[HSE12s] Ti2S3Te (P3m1, trigonal): theoretical band gap = 0.00 eV
[DFT-PBEsol] Ir4Fe (C2/m), at 8 GPa: theoretical band gap = 0.00 eV
[DFT (LDA)] MnFeCo2Ni4 (Pmm2), -3% biaxial strain in the (001) plane: theoretical band gap = 0.00 eV
[DFT-HSE06] NaHCl2 (Pnnm), +4.5% uniaxial strain along [010]: theoretical band gap = 6.80 eV
[DFT-r2SCAN] A15 Nb3Si, -1.5% biaxial strain parallel to (001): theoretical band gap = 0.00 eV [expt.: unstrained Nb3Si (Pm-3n): band gap 0 eV (a metal, no gap)]
[r2SCAN0] Ba2GdSbO6 double perovskite: theoretical band gap = 6.84 eV [expt.: band gap 4.46 eV (UV-Vis reflectance)]
[SOGGA] ScTiHf2Pd12 (I4/mmm), -0.5% uniaxial strain along [100]: theoretical band gap = 0.00 eV
[DFT-HSE06] hexagonal delafossite ScCuO2: theoretical band gap = 3.72 eV [expt.: ScCuO2 (phase not stated): optical gap 3.3 eV]
[DFT-HSE06] PbHg3Te4 (Amm2, orthorhombic): theoretical band gap = 0.00 eV
[LDA (VWN)] zirconium digermanide (P4/nmm, tetragonal): theoretical band gap = 0.00 eV [expt.: ZrGe2 (oC12 (ZrSi2), Cmcm): band gap 0 eV (a metal, no gap)]
[GLLB-SC] Ba3SSe2 (P-3m1, trigonal), ε_biax = +2% in the (11-20) plane, all other strains zero: theoretical band gap = 4.21 eV
[DFT-HSE06] Cs2SrSe2O8 (R-3m): theoretical band gap = 6.10 eV
[MS-PBEl] Cs2H2Te (C2/c, monoclinic): theoretical band gap = 3.12 eV
[DFT-HSE06] WCoNi2Al4 (P4/mmm, tetragonal): theoretical band gap = 0.00 eV
[OFR2] Ti (P6/mmm), +2.4% shear strain between [11-20] and [1-100]: theoretical band gap = 0.00 eV [expt.: unstrained Ti (hexagonal): band gap 0 eV (a metal, no gap)]
[rVV10] PuPt5 (R3m): theoretical band gap = 0.00 eV